With HSE06, we obtain for RuIn32As7P24 [P1, No. 1] a computed band gap E_g of 1.4 eV.
Calculations on Ca7GaNb8F48 [P-1, No. 2] with HSE06 yield a computed band gap E_g of 0.0 eV.
With r²SCAN, we obtain for GaAl2Sb3 [Cc, No. 9] a computed band gap E_g of 1.3 eV.
Calculations on CuInSnS4 [I-4, No. 82] with HSE06 yield a computed band gap E_g of 1.8 eV. In the lab, CuInSnS4 (I-4) shows a band gap of 1.4 eV (nanostructure, UV-vis absorption).
With HSE06, we obtain for LiSnCl3 [R-3, No. 148] a computed band gap E_g of 4.0 eV.
Calculations on Cu2CdGeTe2Se2 [C2, No. 5] with HSE06 yield a computed band gap E_g of 0.8 eV.
With optB86b-vdW, we obtain for 1T-HfSe2 [P-3m1, No. 164] a computed band gap E_g of 0.3 eV. When HfSe2 (P-3m1) is measured, the band gap is 1.13 eV (CdI2 type, indirect, optical absorption).
With r2SCAN+rVV10, we obtain for Cs2ZnBr4 [Pnma, No. 62] a computed band gap E_g of 4.5 eV.
Calculations on VMn2NiP2 [Pmc2_1, No. 26] with r²SCAN yield a computed band gap E_g of 0.0 eV.
Calculations on SrMgHf7O16 [P1, No. 1] with PBE0 yield a computed band gap E_g of 6.3 eV.
Calculations on U2O5 [Pbam, No. 55] with HSE06 yield a computed band gap E_g of 3.0 eV.
Calculations on Cs3As2Br9 [P-3m1, No. 164] with HSE06 yield a computed band gap E_g of 2.5 eV.